DFT results

Calculations on the Ag2ZnSiTe4 (100) surface (I-4, #82) with r²SCAN (remark: perhaps lowered by a distortion) yield a surface formation energy of 0.35 J/m^2. Calculations on BaNb7O9 (P4/mmm, #123) with r²SCAN yield a bulk elastic modulus of 216 GPa. Calculations on ScNb2O6 (P42/mnm) (reaction: anode_Li) with the RPA on a reaction (on r2SCAN's orbitals, with some energies from r2SCAN) (remark: from its rivals) yield an average potential for lithium uptake down to 0.05 V in the random phase approximation of 1.12 V. With r²SCAN, we obtain for YUS2 (R-3m, #166) a theoretical density of 7.54 g/cc, a signed distance to the hull of all other phases (positive above) of 3 meV atom⁻¹, a cohesive energy per atom of 5.88 eV atom⁻¹ and a DOS at the Fermi level of 0.61 per eV per atom. With HSE, we obtain for CaBe2As2 (P-3m1) a calculated bandgap of 1.26 eV. Calculations on Ag3NbTe4 (P-43m, #215) with HSE yield a calculated bandgap of 1.64 eV. With r²SCAN, we obtain for SrTeO3 (P2_1/m, #11) a net magnetic moment μ of 0.00 μ_B/atom. With r2SCAN+rVV10, we obtain for the Ca5P8 (131) surface (C2/m, #12) a surface formation energy of 0.77 J/m^2. With r2SCAN+rVV10, we obtain for double perovskite Ba2InTaO6 a net magnetic moment μ of 0.00 μ_B/atom. With r²SCAN, we obtain for karrooite (MgTi2O5) (Cmcm, #63) a formation energy of -3.27 eV atom⁻¹. When it is measured, the formation enthalpy is -2509 kJ/mol, or -3.251 eV/atom (298 K, NIST-JANAF thermochemical tables). With r²SCAN, we obtain for CaPbTi2O6 (Amm2, #38) a bulk elastic modulus of 91 GPa. Calculations on LuAlO3 perovskite with HSE yield a mean atomic volume of 9.9 Å³ per atom. Calculations on Ti4O3N (Pm-3m, #221) with r²SCAN yield a net magnetic moment μ of 0.03 μ_B/atom. With vdW-DF-cx, we obtain for ScSbTe (P4/nmm, #129) a net magnetic moment μ of 0.00 μ_B/atom. Calculations on Hf2ZrSi2 (Pmc2_1, #26) with r²SCAN yield a net magnetic moment μ of 0.00 μ_B/atom. With r2SCAN+rVV10, we obtain for InAl4Sb5 (I-4) a theoretical density of 4.58 g/cc, a signed distance to the hull of all other phases (positive above) of 0 meV atom⁻¹ and a cohesive energy per atom of 3.39 eV atom⁻¹.